Compound, Symmetry, System, Functional, Volume [Å³ per atom], measured
monoclinic MgZn2, C2/c, -, r2SCAN, 16.2, MgZn2 (P63/mmc): volume = 16.23 Å³/atom (diffraction)
monoclinic W2SeTe3, P21/m, -, optB88-vdW, 26.3, -
CrNiSb, P-62m, -, PBEsol, 15.5, -
orthorhombic ScBN2, Pmma, -, rev-vdW-DF2, 10.0, -
monoclinic Se, C2/m, -, PW91, 23.2, "Se (P21/c): volume = 28.47 Å³/atom (173 K, diffraction)"
monoclinic ZrPtS4, P2/m, -, PBE+D3(BJ), 19.7, -
GaAl3As3Sb, Ima2, -, LAK, 25.4, -
Ba2LaTaO6, P4/mmm, -, PBEsol, 16.3, -
Ba3RuCrO7, I4mm, -, PBE+U, 14.5, -
orthorhombic Mg3Hf3Tl2, Amm2, -, MACE-MPA-0 (machine-learned potential), 22.2, -
tetragonal La2RuAlO6, P4/mmm, at 4 GPa, PBE, 11.6, -
hexagonal MgZnO2, P-6m2, -, PBEsol, 11.2, -